{"formula": "ordered PbZr0.5Hf0.5O3", "sg": "No. 123", "xc": "SevenNet-l3i5 (machine-learned potential)", "Voigt–Reuss–Hill shear modulus [GPa]": 77.57, "Young's modulus (Voigt–Reuss–Hill average) [GPa]": 200.2, "elastic constant C11 [GPa]": 257.3, "elastic constant C12 [GPa]": 133.0, "elastic constant C13 [GPa]": 87.40, "elastic constant C33 [GPa]": 302.6}
{"formula": "cubic perovskite O3PbSn", "sg": "No. 221", "xc": "GW (G0W0@PBE)", "calculated energy band gap [eV]": 2.6, "experiment": "O3PbSn (Fd-3m): band gap 2.8 eV (powder, UV-vis diffuse reflectance)"}